According to PET-OMat-S (machine-learned potential), NiAs-type SnPt (No. 194) (+1.5% biaxial strain in the (0001) plane) has a volume per atom of 21.2 Å3/atom. Experimentally, unstrained SnPt (P63/mmc) has a volume of 19.81 Å³/atom (diffraction).
According to r2SCAN meta-GGA, AgZnPd<sub>4</sub>Pt<sub>4</sub> (No. 12) has a volume per atom of 15.1 Å3/atom.
At the DFT-LDA level, zirconium germanate (No. 65) (-1.5% biaxial strain in the (010) plane) shows a volume per atom of 10.7 Å3/atom. Measurements on unstrained ZrGeO4 (I41/a) find a volume of 10.41 Å³/atom (diffraction).
At the PET-MAD-S 1.6 (machine-learned potential) level, Cd<sub>6</sub>S<sub>5</sub>Se (No. 12) shows a volume per atom of 20.6 Å3/atom.
At the TPSS level, NbPd2Sn (Fm-3m) shows a volume per atom of 17.1 Å3/atom.
According to r2SCAN meta-GGA, BaHfSe3 (P-1) has a volume per atom of 29.1 Å3/atom.
According to r2SCAN meta-GGA, ScSbFe<sub>2</sub>O<sub>6</sub> (No. 146) (remark: not the ground state) has a volume per atom of 11.3 Å3/atom.
At the CHGNet 0.3.0 (machine-learned potential) level, SrLu2S2H4 (I4/mmm) (+1% uniaxial strain along [100]) shows a volume per atom of 14.6 Å3/atom.
According to DFT (PBEsol), Nb<sub>2</sub>Sc<sub>5</sub>O<sub>12</sub> (No. 12) has a volume per atom of 11.4 Å3/atom.
According to DFT (PBEsol), AlHf<sub>2</sub>C (No. 12) has a volume per atom of 16.3 Å3/atom.
At the DFT (PBEsol) level, DyNi4Sn (Cmmm) shows a volume per atom of 14.8 Å3/atom.
At the r2SCAN+D3(BJ)-ATM level, Ta<sub>2</sub>Ba<sub>2</sub>O<sub>7</sub> (No. 74) shows a volume per atom of 14.7 Å3/atom.